{"formula": "orthorhombic Na₅LiAs₂", "sg": "No. 59", "xc": "GGA-PBE", "calculated VBM–CBM gap [eV]": 0.17}
{"formula": "tetragonal ZrIn₂", "sg": "No. 141", "case": "spin-restricted", "xc": "GGA-PBE", "formation energy per atom [eV per atom]": -0.29, "experimental value": "ZrIn2 (I41/amd): formation enthalpy -114.6 kJ/mol (298 K, drop solution calorimetry in liquid aluminium)"}
{"formula": "SrS2", "sg": "I4/mcm", "xc": "r2SCAN+rVV10", "magnetization M [Bohr magnetons per atom]": 0.00}
{"formula": "orthorhombic BaHgSe₂", "sg": "No. 57", "xc": "r2SCAN+rVV10", "mean atomic volume [Å^3/atom]": 30.5, "experimental value": "BaHgSe2 (Pmc21): volume 30.76 Å³/atom (153 K, diffraction)"}
{"formula": "CaGaAl", "sg": "P-6m2", "xc": "r²SCAN", "magnetization M [Bohr magnetons per atom]": 0.00}
{"formula": "orthorhombic sodium disilicate", "sg": "No. 37", "xc": "r²SCAN", "mean atomic volume [Å^3/atom]": 13.7, "experimental value": "Na2Si2O5 (P21/c): volume 13.64 Å³/atom (diffraction)"}
{"formula": "tetragonal Zr₃Ir", "sg": "No. 121", "xc": "r²SCAN", "incompressibility [GPa]": 126}
{"formula": "cubic double perovskite Sr₂CrMoO₆", "xc": "GGA-PBE", "magnetization M [Bohr magnetons per atom]": 0.20}
{"formula": "Cs2FeO(AsO4)", "sg": "C2221", "xc": "r2SCAN+U", "mass density [g/cc]": 3.89, "formation energy ΔEcp relative to the most competing phases [meV per atom]": 35}
{"formula": "tetragonal Co₈Ni₃Cu₃", "sg": "No. 123", "xc": "r²SCAN", "mass density [g/cc]": 9.14, "formation energy ΔEcp relative to the most competing phases [meV per atom]": 28, "cohesive energy of the solid [eV per atom]": 4.52, "N(EF) [per eV per atom]": 0.67}
{"formula": "monoclinic Na₂AgZrO₄", "sg": "No. 12", "xc": "r²SCAN", "formation energy per atom [eV per atom]": -2.07}
{"formula": "trigonal LaHfSbO₆", "sg": "No. 149", "xc": "HSE", "calculated minimum direct band gap [eV]": 5.30, "mass density [g/cc]": 6.86, "formation energy ΔEcp relative to the most competing phases [meV per atom]": 31}